Calculated properties

According to GFN1-xTB (tight binding), tetragonal AsB<sub>4</sub>P<sub>2</sub>Sb (P-4m2, tetragonal) has an atomic volume of 13.3 A^3/atom.

At the DFT (PBEsol) level, orthorhombic HfTaW (Imma, orthorhombic) shows an atomic volume of 18.6 A^3/atom.

According to PET-OMAD-S (machine-learned potential), rhombohedral Cd<sub>3</sub>MgS<sub>4</sub> (R3m, rhombohedral) (biaxial ε<sub>∥</sub> = -3%, (10-10) plane) has an atomic volume of 23.5 A^3/atom.

At the r2SCAN+SOC level, D022 InPd<sub>3</sub> (biaxial ε<sub>∥</sub> = -1%, (110) plane) shows an atomic volume of 15.9 A^3/atom.

At the PET-OMat-S+D3(BJ) (machine-learned potential) level, InGa3Te2S2 (P3m1) shows an atomic volume of 26.6 A^3/atom.

At the DFT (PBEsol) level, tetragonal GeIr (P4/nmm, tetragonal) shows an atomic volume of 14.9 A^3/atom. When GeIr (Pnma) is measured, the volume is 15.37 Å³/atom (diffraction).

According to DFT (PBEsol), LaAg4Si2 (I4/mmm) has an atomic volume of 18.5 A^3/atom.

According to MACE-MPA-0 (machine-learned potential), Ga3AlSbP3 (Pm) has an atomic volume of 23.0 A^3/atom.

At the DFT (PBEsol) level, La4Al4SeS (C2/m) shows an atomic volume of 25.2 A^3/atom.

According to DFT-LDA, hexagonal Pt<sub>2</sub>ScZn<sub>3</sub> (P6/mmm, hexagonal) has an atomic volume of 15.4 A^3/atom.

At the rVV10 level, triclinic F<sub>5</sub>N<sub>2</sub>P (P1, triclinic) shows an atomic volume of 15.9 A^3/atom.

According to DFT (PBEsol), tetragonal Cu<sub>3</sub>Ti (P4/mmm, tetragonal) has an atomic volume of 12.4 A^3/atom.

At the SevenNet-l3i5 (machine-learned potential) level, rhombohedral InNTi<sub>2</sub> (R3m, rhombohedral) shows an atomic volume of 14.6 A^3/atom.

At the DFT-LDA level, tetragonal AsBaPt<sub>2</sub> (I-42d, tetragonal) (under an applied pressure of 1 GPa) shows an atomic volume of 26.1 A^3/atom.

At the BEEF-vdW level, orthorhombic AgCu<sub>5</sub>La<sub>4</sub>Pt<sub>2</sub> (Fmm2, orthorhombic) shows an atomic volume of 22.5 A^3/atom.

According to PET-OMAD-S (machine-learned potential), hexagonal LaSiZn (P-6m2, hexagonal) (biaxial ε<sub>∥</sub> = +1%, (0001) plane) has an atomic volume of 21.8 A^3/atom.

At the optB86b-vdW level, cubic Laves phase SrPd2 (Fd-3m) shows an atomic volume of 20.1 A^3/atom. In experiments on it, the volume is 19.97 Å³/atom (diffraction).

According to r2SCAN+rVV10, double perovskite Ba<sub>2</sub>O<sub>6</sub>ScTa (Fm-3m, cubic) has an atomic volume of 13.8 A^3/atom.

According to PET-OMat-S+D3(BJ) (machine-learned potential), Li2MgGeS4 (I-4) has an atomic volume of 20.2 A^3/atom.

According to r2SCAN meta-GGA, orthorhombic Co<sub>2</sub>Gd<sub>2</sub>Mn (Immm, orthorhombic) (remark: not the ground state) has an atomic volume of 18.9 A^3/atom.

At the HSE06 hybrid DFT level, 1:2 ordered perovskite Ba<sub>3</sub>CaO<sub>9</sub>Ta<sub>2</sub> shows an atomic volume of 14.7 A^3/atom.

According to r2SCAN+D3(BJ), hexagonal FI<sub>2</sub>Y (P6<sub>3</sub>/mmc, hexagonal) has an atomic volume of 28.1 A^3/atom.

At the HSE06 hybrid DFT level, orthorhombic Ag<sub>4</sub>BaGe<sub>2</sub>Si<sub>2</sub>Sr (Amm2, orthorhombic) (biaxial ε<sub>∥</sub> = +4.5%, (001) plane) shows an atomic volume of 22.9 A^3/atom.

According to SevenNet-0 (machine-learned potential), tetragonal CuMg<sub>2</sub>Sc<sub>2</sub> (I4/mmm, tetragonal) (uniaxial [100] strain of -1.5%) has an atomic volume of 21.1 A^3/atom.

At the r2SCAN meta-GGA level, orthorhombic Al<sub>2</sub>In<sub>2</sub>P<sub>3</sub>Sb (Pmm2, orthorhombic) shows an atomic volume of 25.0 A^3/atom.

At the r2SCAN+SOC level, orthorhombic Ag<sub>4</sub>BaCaSn<sub>4</sub> (Cmmm, orthorhombic) shows an atomic volume of 25.8 A^3/atom.

At the DFT (PBEsol) level, SrMgPd2Zn (I-4m2) shows an atomic volume of 20.3 A^3/atom.

At the DFT (PBEsol) level, MgAg2SnSe4 (I-4) shows an atomic volume of 26.7 A^3/atom.

At the SCAN level, Rh2Cu (I4/mmm) shows an atomic volume of 12.9 A^3/atom.

At the rVV10 level, rhombohedral H<sub>6</sub>IrY (R-3m, rhombohedral) shows an atomic volume of 8.5 A^3/atom.

According to EAM (force field), orthorhombic Mo (Ibam, orthorhombic) (remark: doubtful: it relaxed to a cell whose proportions differ from the given one's by over 8%) has an atomic volume of 16.9 A^3/atom. In experiments on Mo (Im-3m), the volume is 15.58 Å³/atom (diffraction).

According to r2SCAN meta-GGA, CaIn2Ge2 (C2/m) has an atomic volume of 25.1 A^3/atom.